{"compound": "cesium tin iodide (CsSnI₃)", "space_group": "Pnma", "method": "r2SCAN+rVV10", "mass per unit volume [g/cm3]": 4.42, "E_coh [eV per atom]": 2.73}
{"compound": "NpRh2Al", "space_group": "I4/mmm", "method": "r²SCAN", "computed VBM–CBM gap [eV]": 0.0}
{"compound": "Y₃Al₅C₆", "space_group": "P3m1", "method": "r2SCAN+D3", "computed min. direct gap [eV]": 0.20}
{"compound": "Hg₉O₆Br₂", "space_group": "P1", "method": "r2SCAN+D4", "volume [A^3/atom]": 20}
{"compound": "Hf2TeO6", "space_group": "C2/c", "method": "DD-r2SCANH with spin-orbit coupling", "computed VBM–CBM gap [eV]": 4.2}
{"compound": "Na2HgO2", "space_group": "I4/mmm", "method": "GGA-PBE", "volume [A^3/atom]": 16, "measured": "volume 15.58 Å³/atom (diffraction)"}
{"compound": "cesium chromate (Cs₂CrO₄)", "space_group": "Cmc2₁", "method": "r²SCAN", "first-step weight loss due to O₂ release [%]": 3.5}
{"compound": "Cr₅CoB₄", "space_group": "P4/m", "method": "GGA-PBE", "incompressibility [GPa]": 294}
{"compound": "Ac₄BiO₄Br", "space_group": "Cmmm", "method": "r2SCANh", "net spin moment [μ_B/atom]": 0.0}
{"compound": "MnCuGa", "space_group": "Cmcm", "method": "r²SCAN", "max. atomic moment [Bohr magnetons]": 4.03, "net magnetization [T]": 0.00, "absolute value of the spin polarization at E_F [%]": 0.0, "ferromagnetic stabilization energy relative to the lowest competing magnetic order [meV per magnetic atom]": -46}
{"compound": "LiAuSe", "space_group": "Cmme", "method": "HSE06", "computed VBM–CBM gap [eV]": 2.4}
{"compound": "BaYMn₂O₅", "space_group": "P4/mmm", "method": "GGA-PBE", "volume [A^3/atom]": 13, "measured": "BaYMn2O5 (P4/nmm): volume 13.08 Å³/atom (diffraction)"}
{"compound": "HgAu₂Ti₄N₃", "space_group": "R3̄m", "method": "r²SCAN", "mass per unit volume [g/cm3]": 10.53, "E_coh [eV per atom]": 5.32, "density of states at the Fermi level [per eV per atom]": 0.399}
{"compound": "LuCo₂P₂", "space_group": "I4/mmm", "method": "r²SCAN", "shear modulus [GPa]": 111.2, "Young's modulus [GPa]": 274}
{"compound": "FePt₃H", "space_group": "Pm3̄m", "method": "r²SCAN", "net spin moment [μ_B/atom]": 0.0}
{"compound": "Np2Pu3Nb2O12", "space_group": "C2/m", "method": "r²SCAN", "average voltage vs. Li down to 0.05 V [V]": 0.33, "specific capacity for lithium down to 0.05 V [mAh/g]": 406, "volume change on Li uptake down to 0.05 V [%]": 58}